HSE06 hybrid DFT gives Cs2LiBiCl6 in #225 a theoretical energy gap of 4.58 eV. HSE06 hybrid DFT gives LiCuZnHfS4 in #16 (+1% strain applied along the [010] axis) a theoretical energy gap of 2.49 eV. HSE06 hybrid DFT predicts that CuC2N3 in Pnma (at 4 GPa) has a theoretical energy gap of 3.65 eV. rev-vdW-DF2 predicts that PbSrPBr in #160 (+1.5% strain applied along the [1-100] axis) has a theoretical energy gap of 1.37 eV. HISS gives CoZn3 in I4/mmm (on the lattice of CoNi3) a theoretical energy gap of 0.00 eV. DFT (PBEsol) gives Cr3Mo3Si2 in #148 (at a pressure of 2.5 GPa) a theoretical energy gap of 0.00 eV. HSE06+D3(BJ) gives 4Hc-TaSe2 (biaxially strained by -0.5% in the (0001) plane) a theoretical energy gap of 0.00 eV. Measurements on unstrained TaSe2 (P63/mmc) find a band gap of 0 eV (a metal, no gap). HSE06 hybrid DFT predicts that CaAs2O4 in #139 has a theoretical energy gap of 2.08 eV. r2SCAN+D3(BJ) predicts that CuRuI6 in #12 has a theoretical energy gap of 0.00 eV. WC gives W2RuPt in #47 a theoretical energy gap of 0.00 eV. HSEsol+SOC predicts that RuCoAg2Al6 in P3m1 (-2.4% biaxial strain in the (10-10) plane) has a theoretical energy gap of 0.00 eV. HSE06 hybrid DFT gives MnV2B4 in #71 a theoretical energy gap of 0.00 eV. DFT-LDA predicts that CdMnSe2 in #8 (biaxially strained by +0.8% in the (001) plane) has a theoretical energy gap of 0.53 eV. DD-r2SCANH gives BeZn4Se5 in #82 (in the BeCd4Se5 lattice) a theoretical energy gap of 2.18 eV. B3LYP gives CaC2N2S2 in #15 a theoretical energy gap of 4.97 eV. DFT (PBEsol) gives MnFeZrGe2 in I-4m2 (+2% biaxial strain in the (110) plane) a theoretical energy gap of 0.00 eV. HSE06+D3 gives TiPt2S2Se4 in #8 (shear strain of +4.5% between the [100] and [010] directions) a theoretical energy gap of 1.14 eV. GW (G0W0@r2SCAN) predicts that HHgOF in #31 (in the HCdOF lattice) has a theoretical energy gap of 1.77 eV. mTASK gives Cs2InH5 in #123 (+2% [110] uniaxial strain, lateral dimensions fixed) (remark: doubtful: the differences between the cells may be largely numerical noise or rounding) a theoretical energy gap of 4.85 eV. HSE06 hybrid DFT predicts that Ir2Sn2SeS in Pc (+1.2% biaxial strain in the (010) plane) has a theoretical energy gap of 1.02 eV. SCAN gives Rb2AgRhF6 in #225 a theoretical energy gap of 2.04 eV. DD-r2SCANH gives SrPbZn2O2S2 in #156 (-2.4% strain applied along the [11-20] axis) a theoretical energy gap of 3.74 eV. HSE06 hybrid DFT gives Hf3ZrPd4Ge4 in Cm a theoretical energy gap of 0.00 eV. HSE06 hybrid DFT predicts that MgAgAs-type HfNiSn has a theoretical energy gap of 0.49 eV. When it is measured, the band gap is 0.22 eV (half-Heusler, approximate, undoped). r2SCAN+rVV10 gives Pb2HfNbO6 in P4/mmm a theoretical energy gap of 0.00 eV. PBEsol+DMFT gives Ru2Co5Ni in I4/mmm a theoretical energy gap of 0.00 eV. HSE12s gives Pb2Cd2SnSe5 in P-1 (P-1 order with 60% unlike pairs) a theoretical energy gap of 0.52 eV. evGW0@r2SCAN predicts that Pb2HfTiO6 in #123 has a theoretical energy gap of 2.56 eV. r2SCAN meta-GGA predicts that Lu6Al2O in #225 has a theoretical energy gap of 0.00 eV. WC predicts that Pb3CdSe4 in #139 (at a pressure of 8 GPa) has a theoretical energy gap of 0.00 eV. GW (G0W0@r2SCAN) gives ZnAl2O4 spinel in #227 (biaxially strained by +3.6% in the (111) plane) a theoretical energy gap of 6.00 eV. DFT (PBEsol) gives Na2Al2As3 in #14 (biaxially strained by -1.2% in the (010) plane) a theoretical energy gap of 1.08 eV.